Computed values

When a sheet of CoSe (two layers, parallel, Se over a hollow) is calculated with EV93, the electron work function is 3.9 eV. We ran PET-OMat-S (machine-learned potential) on Sc3Ru2Fe in Cmmm and found that its Hill-averaged shear modulus G_H is 38.63 GPa, its isotropic Young's modulus in the Voigt–Reuss–Hill (VRH) scheme is 102.4 GPa, its highest Γ-point phonon frequency of the simulation cell is 250.7 cm⁻¹, its ν (Hill average) is 0.325, its v_L (polycrystal) is 4.751 km/s and its polycrystalline transverse sound velocity is 2.418 km/s. We ran r2SCAN on YGe2 in C2/m and found that its theoretical E_gap is 0.0 eV. As measured, YGe2 (Cc (tetragonal), I41/amd) has a band gap of 0 eV (a metal, no gap). When Rh5Pb in Cmmm is calculated with r2SCAN, the E_f is 0.1 eV per atom. We ran HSE06 on wurtzite gallium(III) nitride in P6_3mc and found that its C44 is 101.0 GPa, its ν (Hill average) is 0.250, its empirically predicted hardness H_V is 17.67 GPa, its v_L (polycrystal) is 7.582 km/s, its polycrystalline transverse sound velocity is 4.375 km/s and its Debye temperature from elastic wave velocities is 643.1 K. Experiment gives it a C44 of 105 GPa (298 K), a Poisson's ratio of 0.183 (298 K), a Vickers hardness of 12 GPa, a longitudinal speed of sound of 8 km/s (wurtzite), a transverse speed of sound of 4.444 km/s (single crystal, average of measured single-crystal elastic constants) and a Debye temperature of 600 K (wurtzite). When ScCo2AlGa in Cmmm (1 + 1 superlattice) is calculated with r2SCAN, the ρ is 5.766 g/cc, the average distance from each atom to its closest neighbor is 2.434 Å, the cell parameter a is 5.619 Å, the unit-cell parameter b is 9.469 Å, the c is 5.619 Å and the average distance d_avg from Ga to the 5 nearest atoms is 2.314 Å. When YSi2 in P6/mmm is calculated with HSE12s, the theoretical E_gap is 0.0 eV. In the lab, YSi2 (phase not stated) shows a band gap of 0 eV (metallic, no gap). When MnP-type iridium monosilicide is calculated with SG4, the theoretical E_gap is 0.0 eV. When Sn3Se in Pmm2 is calculated with HSE06 (remark: doubtful: it includes the strain energy of another functional's geometry), the E_f is -0.1 eV per atom. When VSnO4 in Cmmm (1 + 1 superlattice) is calculated with PBEsol, the theoretical E_gap is 0.0 eV. When Ti2Tc2NiPdAl2 in P-4m2 (2 + 2 superlattice) is calculated with r2SCAN, the ρ is 7.603 g/cc, the average distance from each atom to its closest neighbor is 2.617 Å, the cell parameter a is 4.290 Å, the c is 12.12 Å, the average distance d_avg from Pd to the 8 nearest atoms is 2.645 Å and the average distance d_avg from Ni to the 8 nearest atoms is 2.607 Å. We ran PET-OMat-S (machine-learned potential) on Sr2Ni4GaGe in P2_1/m (2 + 2 superlattice) and found that its bulk modulus B is 57 GPa.